DFT (PBEsol) gives B$_4$Ta$_3$ (Immm) a lattice parameter a of 3.126 Å, a lattice parameter b of 3.272 Å and a unit cell dimension c of 13.98 Å. As measured, it has a = 3.133 Å (on the paper's own axes).
DFT (PBE) predicts that a Ge-on-Si substitution (Ge$_\text{Si}$) (4-fold site) in CuSi$_2$Zr (P4/nmm) (-1% biaxial strain in the (001) plane (indexed on the ordered cell), 1 in 16) has a lattice parameter a of 3.673 Å, a unit cell dimension c of 9.204 Å, a mean distance between the dopant and its 4 nearest neighbours of 2.480 Å and a lattice volume change on a per-atom basis of 0.261 %.
PBE+D3(BJ) predicts that a Sb-on-Sn substitution (Sb$_\text{Sn}$) in HfS$_4$Sn (P3m1) (11.1% Sb-doped) has a lattice parameter a of 3.637 Å, a unit cell dimension c of 11.67 Å, a mean distance between the dopant and its 6 nearest neighbours of 2.613 Å and a lattice volume change on a per-atom basis of 0.101 %.
rev-vdW-DF2 predicts that Bi substituting for Sn in SnGeSe2 (Pmn21) (12.5% Bi) has a lattice parameter a of 4.027 Å, a lattice parameter b of 11.49 Å, a unit cell dimension c of 4.362 Å, a mean distance between the dopant and its 3 nearest neighbours of 2.848 Å and a lattice volume change on a per-atom basis of -0.324 %.
DFT (PBE) gives Al$_7$Cu (R$\bar{3}$m) a lattice parameter a of 2.855 Å and a unit cell dimension c of 53.81 Å.
PBE+D3(BJ) gives S$_4$SnTi (P2/m) a lattice parameter a of 5.585 Å, a lattice parameter b of 3.521 Å, a unit cell dimension c of 6.239 Å, a volumetric mass density of 3.991 g/cm^3, a mean nearest-neighbour distance of 2.467 Å and a conventional unit-cell parameter β of 91.22 degrees.
DFT (PBE) gives CSi$_3$ (P3m1) a lattice parameter a of 3.421 Å and a unit cell dimension c of 17.66 Å.
PBE+D3(BJ) gives ordered GaTe$_{0.5}$Se$_{0.25}$S$_{0.25}$ (P3m1) a lattice parameter a of 3.900 Å and a unit cell dimension c of 32.16 Å.